Calculated properties

Crystal & Symmetry & Case & Theory & Remark & Result & lab value \\
\hline
NaLaSn2O6 & Fm-3m & - & PBE0@PBE & - & theoretical smallest direct gap 3.710 eV & - \\
TiAu & Pmma & at 9 GPa & DFT (PBEsol) & - & density of states within about 0.4 eV of the Fermi level 1.033 states/eV per atom; spin polarisation near the Fermi level 4.85 %; largest spin moment on one atom 0.262 μB & TiAu (orthorhombic Pmma) at ambient pressure: ordered moment 0.15 μB (for Ti, neutron diffraction) \\
Hf$_{2}$ZrNbS$_{8}$ & P$\bar{4}$m2, tetragonal & - & DFT (PBEsol) & doubtful: the result may have an error that comes from the set-up or the analysis & mean distance from the S site to its first shell of neighbours 2.858 Å & - \\
In2GaSb3 & P3m1 & - & PBE+D3(BJ) & - & shear modulus (Hill average) 22.08 GPa; Young's modulus (Hill average) 56.67 GPa; elastic constant C11 75.76 GPa; elastic constant C12 28.58 GPa; elastic constant C13 24.25 GPa; elastic constant C33 86.47 GPa & - \\
Mn$_{3}$Fe$_{3}$Ga$_{2}$ & Amm2, orthorhombic & +3% biaxial strain in the (010) plane, other dimensions held & SevenNet-0 (machine-learned potential) & - & energy relative to the unstrained cell 13.25 meV/atom; mean in-plane stress, positive in tension 5.481 GPa & - \\
Mg$_{2}$HgZnO$_{4}$ & P4mm, tetragonal & - & WC & doubtful & density of states within about 0.2 eV of the Fermi level 0.045 states/eV per atom & - \\
La$_{2}$SO$_{6}$ & C2/c, monoclinic & +0.8% biaxial strain in the (010) plane & DFT (PBE) & - & hole mass (harmonic mean over directions) 3.024 m_e; energy relative to the unstrained cell 0.657 meV/atom; mean in-plane stress, positive in tension 1.170 GPa & - \\
PbAl2ZrO6 & R32 & - & HSE06@PBE & - & theoretical smallest direct gap 4.359 eV & - \\